{"compound": "Y2AsSe", "space_group": "Pmmn", "method": "GGA-PBEsol", "V/N [Å³ per atom]": 23.5}
{"compound": "Li2GeSTe2", "space_group": "P3m1", "method": "MGGAC", "D(E) averaged from about 0.2 eV below to about 0.2 eV above EF [states/eV per atom]": 0.454}
{"compound": "ScSbGa2O6", "space_group": "Pcc2", "method": "HSE", "average bond length from Sb to its 6 closest atoms [Å]": 2.315}
{"compound": "ordered Ga0.4Sc0.6N", "space_group": "C2/m", "method": "LC-ωPBE", "calculated direct band gap [eV]": 7.357}
{"compound": "Ca2Al3", "space_group": "Immm", "method": "BLYP", "formation energy [eV atom⁻¹]": -0.38}
{"compound": "ZrVGe", "space_group": "P4/nmm", "method": "HSE", "c33 [GPa]": 327.4, "c44 [GPa]": 103.2, "Poisson's ratio from the Hill-averaged bulk and shear moduli": 0.273}
{"compound": "LaPtC2", "space_group": "Amm2", "method": "PET-OMat-S (machine-learned potential)", "formation energy [eV atom⁻¹]": -0.33}
{"compound": "MgZn2S3", "space_group": "P31m", "method": "r²SCAN", "formation energy [eV atom⁻¹]": -1.21}
{"compound": "InAu2AsS4", "space_group": "P1", "system": "at 4 GPa", "method": "GGA-PBEsol", "V/N [Å³ per atom]": 19.9}
{"compound": "Rb3K2AgSb2", "space_group": "R-3m", "method": "r²SCAN", "V/N [Å³ per atom]": 39.3}
{"compound": "kesterite Ag2ZnSiS4", "system": "+0.8% [110] uniaxial strain", "method": "r²SCAN", "remark": "without LO-TO splitting", "highest optical phonon frequency at Γ [1/cm]": 496}
{"compound": "TiCoNiAl", "space_group": "Pmmm", "method": "OFR2", "V/N [Å³ per atom]": 12.2}
{"compound": "LaAl2Si2", "space_group": "P-3m1", "system": "(0001) in-plane biaxial strain of +1%", "method": "PET-MAD-S 1.6 (machine-learned potential)", "strain energy per atom [meV per atom]": 1.674, "average in-plane stress (σxx + σyy)/2 (tensile > 0) [GPa]": 1.213}
{"compound": "ZrNi2Si2", "space_group": "I4/mmm", "system": "-0.75% biaxial strain in the (110) plane", "observed": "unstrained ZrNi2Si2 (I4/mmm): volume 13.61 Å³/atom (diffraction)", "method": "HSE", "V/N [Å³ per atom]": 13.4}
{"compound": "Mg2Al2S3Te2", "space_group": "P-3m1", "method": "rVV10", "bulk modulus [GPa]": 37}
{"compound": "cristobalite-type AlPO4", "space_group": "I-4", "system": "(001) in-plane biaxial strain of -1%", "method": "MS-PBEl", "strain energy per atom [meV per atom]": 0.734, "average in-plane stress (σxx + σyy)/2 (tensile > 0) [GPa]": -0.387}